Calculated properties

HfSiO4 (P-4m2), pressurized to 20 GPa | DFT-PBE | lattice constant a 3.273 Å | lattice constant c 5.189 Å | density 8.083 g/cm³ | mean distance to the nearest neighbour 1.868 Å | mean distance from the Si site to its 4 nearest neighbours 1.809 Å [measured: HfSiO4 (zircon type (hafnon), I41/amd) at ambient pressure: density = 6.97 g/cm³ (synthetic)]
cesium tungsten oxide CsW3O9 (P6/mmm), +0.5% uniaxial deformation along [0001] | DFT-PBEsol | lattice constant a 7.421 Å | lattice constant c 3.846 Å | density 7.501 g/cm³ | mean distance to the nearest neighbour 2.028 Å | shortest distance from Cs to its first shell of neighbours 3.334 Å | longest distance from Cs to its first shell of neighbours 4.179 Å
ordered In0.5Ga0.5P (Pmn21) | DFT-r2SCAN | lattice constant a 4.005 Å | lattice constant b 8.053 Å | lattice constant c 5.671 Å | density 4.476 g/cm³ | mean distance to the nearest neighbour 2.403 Å
ordered Mg0.5Zn0.5Ag3 (P4/mmm) | DFT-r2SCAN | lattice constant a 4.113 Å | lattice constant c 8.016 Å | density 9.024 g/cm³ | mean distance to the nearest neighbour 2.856 Å
platinum selenide PtSe2, free-standing 2D crystal | DFT-PBEsol | lattice constant a 3.701 Å | mean distance to the nearest neighbour 2.499 Å | height between the outermost atoms 2.592 Å | shortest distance from Pt to its first shell of neighbours 2.499 Å | longest distance from Pt to its first shell of neighbours 2.499 Å
ordered Hf0.25Ti0.75O2 (C222), +0.75% uniaxial deformation along [100] | DFT-PBEsol | lattice constant a 5.438 Å | lattice constant b 9.811 Å | lattice constant c 5.385 Å | density 5.203 g/cm³ | mean distance to the nearest neighbour 1.940 Å | shortest distance from Ti to its first shell of neighbours 1.914 Å
MnP-type PtGe (Pnma) | DFT-PBE | lattice constant a 5.832 Å | lattice constant b 3.743 Å | lattice constant c 6.185 Å | density 13.17 g/cm³ | mean distance to the nearest neighbour 2.512 Å | shortest distance from Pt to another atom 2.512 Å [measured: a = 5.719, b = 3.697, c = 6.084 Å (diffraction, on the paper's own axes)]
zirconium chromium antimonide Zr10CrSb5 (I422), +2% uniaxial deformation along [110] | DFT-PBEsol | lattice constant a 11.16 Å | lattice constant c 5.458 Å | density 7.692 g/cm³ | mean distance to the nearest neighbour 2.829 Å | shortest distance from Sb to its first shell of neighbours 2.729 Å | longest distance from Sb to its first shell of neighbours 3.265 Å
potassium lanthanum titanium oxide KLaTi2O6 (I-42m), biaxially strained by -1.5% in the (001) plane | DFT-PBEsol | lattice constant a 5.381 Å | lattice constant c 7.939 Å | density 5.342 g/cm³ | mean distance to the nearest neighbour 2.065 Å | shortest distance from La to its first shell of neighbours 2.465 Å | longest distance from La to its first shell of neighbours 3.042 Å
AuCuIn (P63/mmc) | DFT-PBEsol | lattice constant a 4.542 Å | lattice constant c 5.550 Å | density 12.57 g/cm³ | mean distance to the nearest neighbour 2.673 Å
ordered SnS0.5Se0.5 (Pmn21), -0.5% uniaxial deformation along [001] | rev-vdW-DF2 | lattice constant a 4.121 Å | lattice constant b 11.53 Å | lattice constant c 4.374 Å | density 5.568 g/cm³ | mean distance to the nearest neighbour 2.711 Å | shortest distance from S to its first shell of neighbours 2.635 Å
alpha-NaS (P-62m), -1% uniaxial strain along [1-100] | DFT-PBE | lattice constant a 7.621 Å | lattice constant c 5.389 Å | density 2.009 g/cm³ | mean distance to the nearest neighbour 2.523 Å | shortest distance from Na to its first shell of neighbours 2.849 Å | longest distance from Na to its first shell of neighbours 2.957 Å [measured: unstrained NaS (α, Na2O2 type, P-62m): density = 2.01 g/cm³; unstrained NaS (P-62m): a = 7.629, c = 5.394 Å (X-ray rotation and powder photographs)]
Cd3SiO5 (P4/nmm) | DFT-PBEsol | lattice constant a 6.817 Å | lattice constant c 5.020 Å | density 6.340 g/cm³ | mean distance to the nearest neighbour 1.902 Å | shortest distance from Cd to its first shell of neighbours 2.140 Å | longest distance from Cd to its first shell of neighbours 2.467 Å [measured: a = 6.835, c = 4.954 Å]
HfCl4 (P2/c), +1% uniaxial strain along [100] | PBE+D3(BJ) | lattice constant a 6.370 Å | lattice constant b 7.365 Å | lattice constant c 6.183 Å | density 3.883 g/cm³ | mean distance to the nearest neighbour 2.377 Å | shortest distance from Cl to its first shell of neighbours 2.308 Å [measured: HfCl4 (P2/c): a = 6.327, b = 7.377, c = 6.2 Å (diffraction, on the paper's own axes); unstrained HfCl4 (P2/c): density = 3.9 g/cm³]
niobium oxide NbO2, free-standing 2D crystal | DFT-PBE | lattice constant a 2.976 Å | mean distance to the nearest neighbour 2.082 Å | height between the outermost atoms 2.354 Å | shortest distance from Nb to its first shell of neighbours 2.082 Å | longest distance from Nb to its first shell of neighbours 2.082 Å
indium gold oxide InAu3O2 (Pmma), +0.75% uniaxial deformation along [001] | DFT-r2SCAN | lattice constant a 7.599 Å | lattice constant b 6.112 Å | lattice constant c 4.996 Å | density 10.56 g/cm³ | mean distance to the nearest neighbour 2.095 Å | shortest distance from In to its first shell of neighbours 2.384 Å
SnWO5 (Cc), at 4 GPa | DFT-r2SCAN | lattice constant a 12.93 Å | lattice constant b 4.791 Å | lattice constant c 5.476 Å | density 7.787 g/cm³ | mean distance to the nearest neighbour 1.869 Å | shortest distance from Sn to its first shell of neighbours 1.937 Å
Ba2PbRuO6 (C2/m) | DFT-PBE | lattice constant a 11.08 Å | lattice constant b 3.378 Å | lattice constant c 8.051 Å | density 7.482 g/cm³ | mean distance to the nearest neighbour 2.220 Å | β of the conventional cell 90.09 °
hexagonal WN (P-6m2) | DFT-PBEsol | lattice constant a 2.843 Å | lattice constant c 2.878 Å | density 16.30 g/cm³ | mean distance to the nearest neighbour 2.183 Å [measured: a = 2.893, c = 2.826 Å (simple hexagonal, 298 K), density = 15940 kg/m³ (hexagonal)]
ordered Mg0.5Zn0.5Se (R3m), -1.5% uniaxial deformation along [0001] | DFT-PBEsol | lattice constant a 4.101 Å | lattice constant c 19.83 Å | density 4.270 g/cm³ | mean distance to the nearest neighbour 2.467 Å | shortest distance from Mg to its first shell of neighbours 2.525 Å | longest distance from Mg to its first shell of neighbours 2.560 Å
lanthanum bismuth indium oxide LaBiIn2O6 (P-3m1), biaxially strained by -1.6% in the (0001) plane | DFT-PBEsol | lattice constant a 3.710 Å | lattice constant c 12.68 Å | density 7.401 g/cm³ | mean distance to the nearest neighbour 2.168 Å | shortest distance from In to its first shell of neighbours 2.099 Å | longest distance from In to its first shell of neighbours 2.142 Å
Ba2OS (R-3m) | DFT-PBEsol | lattice constant a 4.149 Å | lattice constant c 20.62 Å | density 5.229 g/cm³ | mean distance to the nearest neighbour 2.887 Å
calcite-type VBO3 (R-3c) | DFT-PBE | lattice constant a 4.638 Å | lattice constant c 14.67 Å | density 4.002 g/cm³ | mean distance to the nearest neighbour 1.518 Å | shortest distance from B to its first shell of neighbours 1.387 Å | longest distance from B to its first shell of neighbours 1.387 Å [measured: a = 4.573, c = 14.32 Å (diffraction)]
GaBNAs (P-6m2), -1% uniaxial deformation along [11-20] | PBE+D3(BJ) | lattice constant a 3.294 Å | lattice constant c 6.779 Å | density 4.446 g/cm³ | mean distance to the nearest neighbour 1.894 Å | shortest distance from B to its first shell of neighbours 1.893 Å | longest distance from B to its first shell of neighbours 1.900 Å
manganese iron germanide Mn3FeGe4 (R3), pressurized to 4 GPa | DFT-PBE | lattice constant a 6.655 Å | lattice constant c 8.118 Å | density 8.177 g/cm³ | mean distance to the nearest neighbour 2.393 Å | shortest distance from Mn to its first shell of neighbours 2.403 Å | longest distance from Mn to its first shell of neighbours 2.899 Å
lanthanum yttrium oxide La5YO9 (P3m1), biaxially strained by -1.2% in the (0001) plane | DFT-PBE | lattice constant a 3.852 Å | lattice constant c 18.65 Å | density 6.426 g/cm³ | mean distance to the nearest neighbour 2.389 Å | shortest distance from La to its first shell of neighbours 2.320 Å | longest distance from La to its first shell of neighbours 2.688 Å
ZrCa3CAs2 (P-6m2) | DFT-PBEsol | lattice constant a 4.135 Å | lattice constant c 11.21 Å | density 3.735 g/cm³ | mean distance to the nearest neighbour 2.610 Å
KNi2In9 (P6/mmm), +2% biaxial strain in the (11-20) plane | DFT-PBEsol | lattice constant a 8.795 Å | lattice constant c 4.391 Å | density 6.839 g/cm³ | mean distance to the nearest neighbour 2.808 Å | shortest distance from K to its first shell of neighbours 3.816 Å | longest distance from K to its first shell of neighbours 4.398 Å [measured: unstrained KNi2In9 (P6/mmm): a = 8.791, c = 4.238 Å (293 K, diffraction)]
AlCu (P4/mmm) | DFT-PBE | lattice constant a 2.862 Å | lattice constant c 3.288 Å | density 5.583 g/cm³ | mean distance to the nearest neighbour 2.607 Å | shortest distance from Cu to its first shell of neighbours 2.607 Å | longest distance from Cu to its first shell of neighbours 2.862 Å [measured: AlCu (η, C2/m): density = 5.31 g/cm³]
TiMoN (I-4m2), +2% uniaxial strain along [001] | DFT-PBEsol | lattice constant a 4.184 Å | lattice constant c 8.110 Å | density 7.382 g/cm³ | mean distance to the nearest neighbour 2.069 Å | shortest distance from Mo to its first shell of neighbours 2.063 Å | longest distance from Mo to its first shell of neighbours 2.093 Å
CdZnS2 (P-4m2) | DFT-r2SCAN | lattice constant a 3.955 Å | lattice constant c 5.705 Å | density 4.501 g/cm³ | mean distance to the nearest neighbour 2.398 Å
tantalum molybdenum sulfide TaMo3S8 (P-6m2), biaxially strained by -1.5% in the (0001) plane | PBE+D3(BJ) | lattice constant a 3.140 Å | lattice constant c 24.13 Å | density 5.846 g/cm³ | mean distance to the nearest neighbour 2.406 Å | shortest distance from Mo to its first shell of neighbours 2.397 Å | longest distance from Mo to its first shell of neighbours 2.397 Å